Calculated properties

We ran r²SCAN, Reuss's bound at 300 K on orthorhombic CoPt3O6 [Cmmm] and found that its bulk modulus (Reuss bound) at 300 K calculated with r²SCAN is 213.2 GPa.
We ran strained cells' stresses (r²SCAN+rVV10) on orthorhombic BaIn4Se7 [Pmn21] and found that its longitudinal (P-wave) modulus fed into AMSET is 35 GPa.
We ran r²SCAN on orthorhombic ZrGe2O6 [Pbcn] and found that its magnetic moment per atom is 0.00 μ_B/atom.
We ran Meep, on r²SCAN on Bi2Te [P-3m1] (gap: HSE06, wavelength: 193, period: 100, width: 30, height: 150) and found that its wire-grid extinction ratio (ER) at λ = 193 nm is 13.7 dB and its TM transmittance of the wire-grid polarizer at 193 nm is 25 %.
When trigonal Mg3Ni4Al2 [P-3m1] is calculated with r²SCAN (remark: the magnetic order is undecided), the magnetic moment per atom is 0.00 μ_B/atom.
When CaCdO2 [R-3m] is calculated with r²SCAN, the E_form is -2.25 eV atom⁻¹.
When monoclinic In2GeTe6 [C2/c] is calculated with r²SCAN+rVV10 (remark: without LO-TO splitting), the top zone-centre optical mode is 239 1/cm.
We ran r²SCAN on tetragonal GeNbO4 [I41/amd] and found that its cell volume per atom is 11.5 A^3/atom.
We ran HSE06 on monoclinic Li2Zn3F8 [C2/m] and found that its theoretical minimum direct band gap is 7.16 eV.
We ran r²SCAN on tetragonal ScAu2 [I4/mmm] and found that its shear modulus is 52 GPa and its Young's modulus E is 137 GPa.
When monoclinic ferric arsenate is calculated with r²SCAN, the cell volume per atom is 12.5 A^3/atom. Measurements on it find a volume of 12.36 Å³/atom (diffraction).
When GeSe2 [Fdd2] is calculated with Boltzmann equation in r²SCAN, the ratio of coherence conductivity κc to total lattice thermal conductivity κL at 300 K (BTE with the r2SCAN functional) is 33.39 %, the highest-to-lowest directional ratio of lattice thermal conductivity κl at 300 K obtained by solving the BTE with r2SCAN force constants is 2.27, the lattice thermal conductivity along the least conductive direction at 300 K (BTE, r2SCAN) is 0.25 W/(m·K), the mean ratio of phonon line width to phonon frequency at 300 K (DFT-BTE, r2SCAN) is 4.62 % and the BTE-calculated mean phonon thermal conductivity κph at 300 K using the r²SCAN functional is 0.42 W/(m·K).